Task: estimate the HSE06 + SOC result for free holes in beta-WO$_3$ (Pbcn).
Answer: maximum S²σ/τ at 300 K 28 ×10¹⁰ W/(m K² s), maximum S²σ/τ at 600 K 59 ×10¹⁰ W/(m K² s) and maximum S²σ/τ at 900 K 75 ×10¹⁰ W/(m K² s)

Task: estimate the r²SCAN+rVV10 result for Sr$_6$Te$_3$Se$_2$S (C2/m) (at 300 K).
Answer: phononic part of the thermal conductivity 5.4 W/m-K, k$_L$ (no isotope scattering) 5.5 W/m-K, lattice thermal conductivity at a grain size of 100 nm 3.5 W/m-K, thermal diffusivity due to phonons 4.4 mm²/s, isochoric heat capacity per unit volume 1.22 MJ/(m³ K) and anharmonic linewidth/frequency (heat-capacity-weighted, %) 1.1

Q: What does r2SCAN give for SrTi2O5 (Cmcm)?
A: The u$_{rms}$(Sr) along a at 298 K is 0.070 angstrom, the u$_{rms}$(Sr) along b at 298 K is 0.132 angstrom, the root-mean-square displacement of strontium along the c axis at 298 K is 0.109 angstrom, the u$_{rms}$(Ti) along a at 298 K is 0.074 angstrom, the u$_{rms}$(Ti) along b at 298 K is 0.076 angstrom and the root-mean-square displacement of titanium along the c axis at 298 K is 0.081 angstrom.

Q: What does r2SCAN give for Ba$_3$In$_2$O$_5$Cl$_2$ (I4/mmm)?
A: The V/N is 19 A^3/atom.
In experiments on it, the volume is 18.64 Å³/atom (diffraction).

Task: estimate the r²SCAN+U result for cubic Cr$_3$B$_7$O$_{13}$I boracite.
Answer: averaged Cr self-IFC 192 N/m, averaged B self-IFC 515 N/m, averaged O self-IFC 420 N/m and averaged I self-IFC 77 N/m

Task: estimate the r²SCAN + SOC result for SrS$_3$ (Aea2).
Answer: 900 K thermoelectric power (TEP) without doping 195 μV/K

Task: estimate the HSE06 result for SbF$_4$ (P2$_1$/c).
Answer: high-frequency dielectric constant 2.35, refractive index (RI) 1.53, birefringence 0.078, normal-incidence reflectance below the band gap 0.044 and α$_{el}$ 5.59 Å³ per formula unit

Q: What does r2SCAN give for Lu$_{15}$ScO$_{24}$ (C2)?
A: The stiffness matrix element C$_{44}$ is 85.9 GPa, the stiffness matrix element C$_{55}$ is 64.4 GPa, the stiffness matrix element C$_{66}$ is 81.0 GPa, the stiffness matrix element C$_{15}$ is 0.1 GPa, the stiffness matrix element C$_{25}$ is -0.1 GPa and the stiffness matrix element C$_{35}$ is -0.3 GPa.